* YFeCo4 (F-43m, cubic): revTPSS atomic volume 13.1 Å³/atom
* Co2In2Si3 (P-3m1, trigonal): r2SCAN atomic volume 16.1 Å³/atom
* Na4CrOsW2O12 (P-1, triclinic): r2SCAN+U atomic volume 11.0 Å³/atom
* Ba2CaY2C3 (P6_3/mmc, hexagonal): r2SCAN atomic volume 27.4 Å³/atom
* L12 scandium trialuminide: PBEsol atomic volume 16.9 Å³/atom
* Li2FeIn2O5 (Cm, monoclinic): r2SCAN+U atomic volume 10.7 Å³/atom
* Sc3WN5 (P2_1/m, monoclinic): r2SCAN atomic volume 12.4 Å³/atom
* LiCa6Ni3O12 (C2, monoclinic): r2SCAN atomic volume 11.4 Å³/atom
* Zr2Cr3Si5 (C2/c, monoclinic): r2SCAN atomic volume 14.6 Å³/atom
* NbMn4P5 (P-6m2, hexagonal): r2SCAN atomic volume 14.6 Å³/atom
* CdCl2-type NiCl2 (R-3m): r2SCAN+U+rVV10 atomic volume 19.9 Å³/atom; vs experiment: volume 20.31 Å³/atom (diffraction)
* AlMo3N5 (Pmc2_1, orthorhombic): r2SCAN atomic volume 10.1 Å³/atom